With PBEsol, we obtain for the lonsdaleite-type Sn(10-10) surface (8.0 Å film, hydrogen-capped) a distance between the film's outermost nuclei other than H of 5.200 Å and a shortest distance between two atoms other than H of 2.803 Å.
With PET-OMat-S (machine-learned potential), we obtain for Fe2CoNi in Pmmm a bulk modulus of 148 GPa.
With SevenNet-l3i5 (machine-learned potential), we obtain for Pt substituting for Pd in δ-Pd2Al3 in P-3m1 (1 in 12) a substitution energy of -0.64 eV.
Calculations on an Al-for-Si substitution in CaMnSi in P4/nmm (25% Al) with LDA yield a density of states within about 0.4 eV of the Fermi level of 0.816 states/eV per atom, a spin polarisation near the Fermi level of -29.09 %, a net spin moment of the cell of 7.661 μB and a largest spin moment on one atom of 1.893 μB.
With HSEsol, we obtain for WMoS2Te2 in P-6m2 a calculated gap between filled and empty levels of 0.000 eV.
With PBE, we obtain for the SnSi4CGe4(100) surface in Imm2 (3.8 Å film) a density of states within about 0.2 eV of the Fermi level of 0.208 states/eV per atom.
With PW91, we obtain for a neutral Ge vacancy defect (site 3 of 3) in Ge3Si5 in R3m (32-atom cell, Si-rich) (remark: doubtful: it includes the strain energy of another functional's geometry) a formation energy of 3.12 eV.
With PW91, we obtain for Pb2SnSSe2 in P3m1 (remark: doubtful: it includes the strain energy of another functional's geometry) a formation energy of -0.52 eV/atom.
With PET-OMat-S (machine-learned potential), we obtain for cristobalite-like GeSe2 in I-42d a volume of 29.9 Å³/atom.
With PBEsol, we obtain for Mg2VBr6 in P-31m a lattice constant a of 6.549 Å and a lattice constant c of 5.926 Å.
With revPBE, we obtain for the FeO(101) surface in P42/mmc (7.3 Å film) (remark: not the ground state; doubtful: it includes the strain energy of another functional's geometry) a surface energy of 0.52 J/m2.
Calculations on WMoS2Se2 in Cm with HSE06@PBE yield a calculated smallest direct gap of 1.946 eV. Measurements on WMoS2Se2 (alloy, P63/mmc) find an optical gap of 1.74 eV (nanostructure, UV-Vis absorbance).